r²SCAN run on wurtzite ZnS, at the r2SCAN+D4 geometry finished: electronic dielectric constant = 5.38; vs observed: ZnS (phase not stated): electronic permittivity 5.13 (single crystal, square of refractive index extrapolated to long wavelength, prism refraction)
HSEsol run on AlB2-type NbB2 (No. 191) finished: volume per atom = 9.0 Å³ per atom
r²SCAN run on willemite (Zn2SiO4) finished: formation energy per atom = -2.26 eV/atom; vs observed: formation enthalpy -1584 kJ/mol (willemite, 298 K)
revPBE+D3 run on C15 ZrZn2 finished: volume per atom = 15.8 Å³ per atom; vs observed: volume 16.86 Å³/atom (diffraction)
LAK run on Bi2ZnB2O7 (No. 32) finished: length of lattice vector a = 10.951 angstrom, b lattice parameter = 11.140 angstrom, unit cell dimension c = 4.947 angstrom; vs observed: a = 10.823, b = 11.016, c = 4.884 Å (293 K, diffraction, on the paper's own axes)
HSE06 run on Be2SiO4 (No. 148) finished: static εr = 5.9; vs observed: static permittivity 6.21 (phenakite)
r²SCAN run on LiZnPO4 (Cc), on the r2SCAN+rVV10 structure finished: electronic dielectric constant = 2.59
r²SCAN run on CeS (No. 225) finished: local spin moment on Ce = 1.03 μB; vs observed: ordered moment 0.57 μB (cubic, for Ce, 4.2 K)
r2SCAN0 run on OsSb2 (No. 58), single point on the r2SCAN geometry finished: calculated smallest direct band-gap energy Eg,dir = 2.22 eV
B3LYP run on khatyrkite (CuAl2) finished: volume per atom = 15.2 Å³ per atom; vs observed: volume 14.96 Å³/atom (diffraction)
PBE0 run on SrMg3SiN4 (No. 88) finished: calculated bandgap = 4.51 eV; vs observed: band gap 3.9 eV (approximate)
GGA-PBE run on AlB2-type ZrB2 (P6/mmm) finished: unit cell dimension c = 3.542 angstrom; vs observed: a = 3.169, c = 3.532 Å (C32)
SCAN run on AlB2-type MnB2 finished: local spin moment on Mn = 2.88 μB; vs observed: ordered moment 2.6 μB (for Mn, by neutron diffraction)
PBE+D3 run on rutile MnF2 (P42/mnm) (remark: D3 may have made this false; without LO-TO splitting) finished: top zone-centre optical mode = 452 cm-1; vs observed: highest zone-centre phonon 476 cm⁻¹ (polarized Raman scattering at room temperature)
r2SCAN+D4 run on CeMoO4Cl (No. 7) finished: calculated bandgap = 0.59 eV
r2SCAN0 run on NaCaB5O6(OH)6·5H2O (No. 2) finished: volume per atom = 8.3 Å³ per atom; vs observed: volume 8.61 Å³/atom (diffraction)
optB86b-vdW run on antifluorite K2O (Fm-3m) finished: calculated smallest direct band-gap energy Eg,dir = 2.36 eV
revPBE+D3 run on B2 RuAl finished: volume per atom = 12.9 Å³ per atom; vs observed: volume 13.39 Å³/atom (diffraction)
G0W0@r2SCAN run on zinc-blende GaP, single point on the r2SCAN geometry finished: calculated bandgap = 2.42 eV; vs observed: band gap 2.27 eV
r2SCAN+U+rVV10 with independent particles and r2SCAN+U+rVV10's gap, at long wavelengths run on CdCl2-type CoCl2 (No. 166), structure optimized with r2SCAN+rVV10+U finished: optical index n = 1.96, double refraction = 0.0742; vs observed: refractive index 1.51 (at 630 nm)
G0W0@r2SCAN, plus r2SCAN's shift by spin-orbit coupling run on perite PbBiO2Cl, single point on the r2SCAN geometry finished: calculated bandgap = 3.30 eV; vs observed: optical gap 2.45 eV (at an unstated temperature, by diffuse reflectance, on a powder)
optB86b-vdW run on Mn3B4 (No. 71) finished: magnetization M = 0.30 μB per atom
r2SCAN+D4 run on CePt2 (No. 227) finished: local spin moment on Ce = 1.00 μB
vdW-DF-cx run on spinel CdCr2Se4 finished: bulk elastic modulus = 73 GPa; vs observed: bulk modulus 81 GPa (powder, 300 K, synchrotron XRD in helium)
r2SCAN+D4 run on rock-salt YN (No. 225) finished: volume per atom = 14.6 Å³ per atom; vs observed: volume 14.50 Å³/atom (diffraction)
PET-OMat (a learned potential that was trained on PBE), at its own relaxed structure and not DFT's run on C14 NbFe2 finished: formation energy per atom = -0.13 eV/atom; vs observed: formation enthalpy -40.8 kJ/mol (C14 Laves (MgZn2 type), drop solution calorimetry)
optB88-vdW run on hcp Ho (No. 194) (remark: 4f moments left out) finished: local spin moment on Ho = 0.00 μB; vs observed: ordered moment 9.7 μB (for Ho, approximate, conical structure, neutron diffraction)
B3LYP run on CoTiO3 (No. 148) finished: length of lattice vector a = 5.096 angstrom, unit cell dimension c = 14.060 angstrom; vs observed: a = 5.066, c = 13.918 Å (ilmenite type, 298 K, X-ray diffraction)
PBE+D3 run on InTe (Fm-3m) finished: zone-center TO phonon frequency = 91.2 cm-1
GGA-PBEsol run on BaCuB2O5 (No. 5) (remark: in its own antiferromagnetic order) finished: magnetization M = 0.00 μB per atom
HSEsol run on KAl3(SO4)2(OH)6 (No. 166) finished: Debye temperature (ΘD) = 673 K
GGA-PBE run on olivine LiNiPO4 finished: formation energy per atom = -1.85 eV/atom